Simulation summary

1. Fe3CoMnNi (P4mm): GGA-PBEsol (remark: doubtful) volume 10 Å³/atom
2. ordered CdS0.5Se0.5 (P-4m2): Stillinger-Weber (force field) volume 26 Å³/atom
3. NbW2Mo2 (Fmm2), -0.75% biaxial strain in the (001) plane: MACE-MPA-0 (machine-learned potential) volume 16 Å³/atom
4. NiAs-type molybdenum mononitride, +1% uniaxial strain along [0001]: GGA-PBEsol volume 10 Å³/atom [experimental value: unstrained MoN (P63mc): volume 10.01 Å³/atom (diffraction)]
5. Ag3Sn (P-6m2), at 10 GPa: PBE+D3 volume 18 Å³/atom [experimental value: Ag3Sn (Pmmn) at ambient pressure: volume 18.49 Å³/atom (diffraction)]
6. NbCu (P4/nmm): GGA-PBE volume 16 Å³/atom
7. LuAgPF (R3m): PET-MAD-S 1.6 (machine-learned potential) volume 17 Å³/atom
8. Ga3AsSb2 (Imm2): LDA volume 26 Å³/atom
9. In2AlP2As (Imm2): PET-OMAD-S (machine-learned potential) volume 24 Å³/atom
10. Y2Zr3Al3 (Amm2), -2% biaxial strain in the (010) plane: MACE-MPA-0 (machine-learned potential) (remark: doubtful: it relaxed to a cell whose proportions differ from the given one's by over 8%) volume 22 Å³/atom
11. tiemannite (mercury selenide), -1.2% biaxial strain in the (111) plane: LDA volume 28 Å³/atom [experimental value: unstrained HgSe (F-43m): volume 28.15 Å³/atom (diffraction)]
12. lead hafnate (PbHfO3) (I4/mcm): r²SCAN volume 14 Å³/atom [experimental value: PbHfO3 (Pbam): volume 13.97 Å³/atom (diffraction)]
13. rhombohedral bismuth selenide (R-3m): LDA volume 27 Å³/atom [experimental value: volume 28.38 Å³/atom (diffraction)]
14. ordered Ga0.5In0.5P0.25As0.75 (Cm): GGA-PBEsol volume 25 Å³/atom
15. ThFe2 (Fd-3m): r2SCAN+rVV10 volume 17 Å³/atom [experimental value: ThFe2 (I4/mmm): volume 26.69 Å³/atom (diffraction)]
16. Ga2B3N4As (R3m), +2.4% biaxial strain in the (0001) plane: PBE+D3(BJ) volume 10 Å³/atom
17. PtCrO2 (C2/m): GGA-PBEsol volume 11 Å³/atom
18. ordered W0.5Mo0.5S2 (P-6m2), at 2 GPa: PBE+D3(BJ) volume 17 Å³/atom
19. Cs2Zn3ZrF12 (R-3m): SevenNet-l3i5 (machine-learned potential) volume 18 Å³/atom
20. Cd4HfSnO8 (P2/m): MACE-MPA-0 (machine-learned potential) volume 13 Å³/atom
21. marcasite iron disulfide (Pnnm), -1% biaxial strain in the (001) plane: r²SCAN volume 13 Å³/atom [experimental value: unstrained FeS2 (Pnnm): volume 13.61 Å³/atom (diffraction)]
22. AuCu5Sn6 (P-3m1), -0.75% uniaxial strain along [0001]: PET-OMat-S (machine-learned potential) volume 20 Å³/atom
23. LuPtSn2 (P4/mmm): MACE-MPA-0 (machine-learned potential) volume 21 Å³/atom
24. Al2NP (R3m), +1.5% biaxial strain in the (0001) plane: optB86b-vdW volume 16 Å³/atom